Computed values

- In2Al2NAs3 (space group Pm), -2.4% uniaxial strain along [100]: SevenNet-0 (machine-learned potential) volume 21.5 Å³ per atom
- orthorhombic Hf₂ZrTaSi₄ (space group Pmm2): PET-MAD-S 1.6 (machine-learned potential) volume 17.3 Å³ per atom
- cubic CO₂ (space group Fm-3m): PBE volume 7.6 Å³ per atom [lab value: CO2 (Pa-3): volume = 14.82 Å³/atom (150 K, diffraction)]
- orthorhombic MgCuPCl (space group Pmm2): SevenNet-0 (machine-learned potential) volume 21.1 Å³ per atom
- orthorhombic CaCO₃ (space group Pnma): PET-OMAD-S (machine-learned potential) volume 12.3 Å³ per atom [lab value: volume = 11.35 Å³/atom (diffraction)]
- orthorhombic MnS₂ (space group Pnma): PET-OMat-S (machine-learned potential) (remark: doubtful: it relaxed to a cell whose proportions differ from the given one's by over 8%) volume 17.4 Å³ per atom [lab value: MnS2 (Pa-3): volume = 18.76 Å³/atom (diffraction)]
- trigonal Cd₃HgZn₂Se₆ (space group P3m1), -0.75% equibiaxial strain in (0001): PBE volume 27.4 Å³ per atom
- monoclinic CuBr₂ (space group C2/m): r2SCAN+D3(BJ) volume 24.6 Å³ per atom [lab value: volume = 25.58 Å³/atom (293 K, diffraction)]
- rhombohedral In₅P₂As₂Sb (space group R3m): PBEsol volume 28.3 Å³ per atom
- tetragonal Sr₂TiSnO₆ (space group P4/mmm): PBEsol volume 12.6 Å³ per atom
- tetragonal NiCu (space group I4₁/amd), +0.75% equibiaxial strain in (001): EAM (force field) volume 11.6 Å³ per atom
- NbZr2Ta5Si4 (space group Cmm2): PBEsol volume 16.5 Å³ per atom
- tetragonal Cu₂CrGeO₅ (space group P4/nmm): PBE+U volume 11.3 Å³ per atom
- hexagonal ScIn₂AlO₆ (space group P-6m2): r2SCAN volume 11.9 Å³ per atom
- trigonal GaAlNAs (space group P3m1), -2% equibiaxial strain in (0001): PBE+D3 volume 16.2 Å³ per atom
- GaAlN2 (space group P3m1): PBEsol volume 10.9 Å³ per atom
- MoP (space group P-6m2), -0.75% biaxial strain in the (0001) plane: LDA volume 13.8 Å³ per atom [lab value: unstrained MoP (P-6m2): volume = 14.35 Å³/atom (diffraction)]
- rhombohedral VCr₃Si₄ (space group R3), +0.8% equibiaxial strain in (0001): PBEsol volume 12.2 Å³ per atom
- KNi2In9 (space group P6/mmm), -1% biaxial strain in the (11-20) plane: PBEsol volume 23.2 Å³ per atom [lab value: unstrained KNi2In9 (P6/mmm): volume = 23.64 Å³/atom (293 K, diffraction)]
- monoclinic SnSiO₄ (space group P2), -2.4% equibiaxial strain in (100): PBEsol volume 13.5 Å³ per atom
- TaZrSi2 (space group R-3m), -1% biaxial strain in the (0001) plane: MACE-MPA-0 (machine-learned potential) volume 17.8 Å³ per atom
- GeSi2O6 (space group C2), -1.2% uniaxial strain along [001]: PBEsol volume 13.0 Å³ per atom
- zincblende BeTe: PBE volume 22.7 Å³ per atom
- rhombohedral Al4C3 (space group R-3m), -0.8% biaxial strain in the (0001) plane: PET-OMat-S (machine-learned potential) volume 11.5 Å³ per atom [lab value: unstrained Al4C3 (R-3m): volume = 11.42 Å³/atom (diffraction)]